DFT results

Compound & Symmetry & System & Functional & Volume [Å³ per atom] & measured \\
\hline
α-selenium dioxide & - & - & rev-vdW-DF2 & 15 & volume 14.58 Å³/atom (139 K, diffraction) \\
Al$_2$Se$_5$ & C2/m, no. 12 & under 4.5 GPa & r2SCAN+rVV10 & 22 & - \\
GaCu2Ag & P4/mmm & - & OFR2 & 14 & - \\
layered perovskite Sr2MoO4 & I4/mmm & - & CHGNet 0.3.0 (machine-learned potential) & 15 & - \\
rock-salt yttrium monocarbide & - & - & DFT-PBEsol & 16 & - \\
Ti3Ir2PdGaAl2 & Amm2 & - & PET-MAD-S 1.6 (machine-learned potential) & 15 & - \\
Al$_3$Se$_3$S & R$\bar{3}$m, no. 166 & - & hybrid DFT (HSE06) & 20 & - \\
α-Bi$_2$SeO$_5$ & Aem2, no. 39 & biaxial ε$_∥$ = +1.5%, (010) plane & r2SCAN+D3(BJ) & 16 & unstrained Bi2SeO5 (Aem2): volume 15.91 Å³/atom (293 K, diffraction) \\
TiSi$_3$O$_8$ & P2/m, no. 10 & - & rigid-ion Morse (force field) & 9 & - \\
PbSnO$_3$ (lead metastannate) & Fd$\bar{3}$m, no. 227 & - & r2SCAN+SOC & 15 & volume 15.39 Å³/atom (diffraction) \\
Fe3Al2Si4 & Cmcm & - & DFT (r2SCAN) & 12 & volume 12.81 Å³/atom (293 K, diffraction) \\
Cu$_5$NiRu$_2$ & C2/m, no. 12 & - & PET-OMat-S (machine-learned potential) & 12 & - \\
tetragonal calcium titanate & I4/mcm, no. 140 & uniaxial [110] strain of +0.75% & hybrid DFT (HSE06) & 11 & unstrained CaTiO3 (I4/mcm): volume 11.76 Å³/atom (298 K, diffraction) \\
Pb2CuInO3S & P4/nmm & - & hybrid DFT (HSE06) & 16 & - \\
NiCr$_3$ & Pm$\bar{3}$n, no. 223 & biaxial ε$_∥$ = +1%, (001) plane & MS-PBEl & 11 & - \\
VCrFe4 & F-43m & - & PET-OMat-S (machine-learned potential) & 12 & - \\